Calculated properties

With PBEsol, we obtain for the (11-20) surface of SnGe2SeTe2 in P3m1 (8.3 Å film) a valence band maximum below the vacuum level of 4.69 eV.
Calculations on ordered In0.5Ga0.5Bi(11-20) surface in #156 (9.2 Å film) with PBEsol yield a valence band maximum below the vacuum level of 4.37 eV.
With HSE06, we obtain for the (010) surface of La3SiI5 in P-1 (8.7 Å film) a valence band maximum below the vacuum level of 4.22 eV.
With PBE, we obtain for a sheet of WSTe in #164 (1 layer) (remark: doubtful) a valence band maximum below the vacuum level of 5.70 eV.
Calculations on a (100)-oriented surface of sodium bismuth sulfide (NaBiS2) in #43 (9.9 Å film) with PBE+D3(BJ) (remark: doubtful) yield a valence band maximum below the vacuum level of 4.79 eV.
Calculations on Cd2PCl(11-20) surface in #156 (4.3 Å film) with HSE06 yield a valence band maximum below the vacuum level of 6.12 eV.
Calculations on the (11-20) surface of CdZnSSe in P3m1 (8.2 Å film) with HSE06@PBE yield a valence band maximum below the vacuum level of 6.68 eV.
With HSE06, we obtain for ordered Sn0.25Si0.75C(11-20) surface in #156 (6.4 Å film) a valence band maximum below the vacuum level of 5.71 eV.
Calculations on a sheet of Hf2ZrS6 in #148 (2 layers) with LDA yield a valence band maximum below the vacuum level of 6.28 eV.
With r²SCAN, we obtain for wurtzite silicon carbide(10-10) surface (10.7 Å film, hydrogen-capped) a valence band maximum below the vacuum level of 5.12 eV.
Calculations on a (010)-oriented surface of tin monosulfide (SnS) in #62 (8.0 Å film) with r²SCAN yield a valence band maximum below the vacuum level of 5.30 eV. Measurements on SnS (Pnma) find an ionisation energy of 4.71 eV (single crystal, 300 K, XPS).
Calculations on perovskite magnesium metagermanate(100) surface in #62 (10.3 Å film) with LDA yield a valence band maximum below the vacuum level of 6.69 eV.
Calculations on Li2VO3(010) surface in #9 (4.2 Å film) with PBE+U yield a valence band maximum below the vacuum level of 3.88 eV.
With PBEsol, we obtain for a (0001) film of germania (GeO2) (about 10 Å thick) a valence band maximum below the vacuum level of 8.29 eV.
With HSE06@PBE, we obtain for a sheet of PbZrS2F2 in #99 (1 layer) (remark: doubtful) a valence band maximum below the vacuum level of 7.21 eV.
With LDA, we obtain for CuPt-type Ga0.5In0.5As(11-20) surface (4.2 Å film) a valence band maximum below the vacuum level of 5.40 eV.
Calculations on Ba2ZnO3(001) surface in #15 (6.2 Å film) with LDA yield a valence band maximum below the vacuum level of 3.73 eV.
Calculations on a sheet of BiAsSeTe2 with rVV10 (remark: doubtful) yield a valence band maximum below the vacuum level of 5.63 eV.
Calculations on the (100) surface of Ga2AlSb3 in Imm2 (8.7 Å film) with PBEsol yield a valence band maximum below the vacuum level of 4.65 eV.
With PBE, we obtain for ordered GaP0.5Sb0.5(11-20) surface in #156 (4.1 Å film) a valence band maximum below the vacuum level of 5.32 eV.
Calculations on a sheet of HfSSe with r²SCAN (remark: doubtful) yield a valence band maximum below the vacuum level of 5.96 eV.
Calculations on a sheet of SnGe5S3Se3 with PBE (remark: doubtful) yield a valence band maximum below the vacuum level of 4.88 eV.
Calculations on monoclinic hafnia(001) surface in #14 (10.5 Å film) with r²SCAN (remark: doubtful: a label or description may not fit the structure that was computed) yield a valence band maximum below the vacuum level of 7.53 eV.
Calculations on a sheet of tungstenite (tungsten disulfide) in #194 (5 layers) with rev-vdW-DF2 yield a valence band maximum below the vacuum level of 5.36 eV. Experiment gives WS2 (R3m) an ionisation energy of 5.74 eV (film, 1 layer).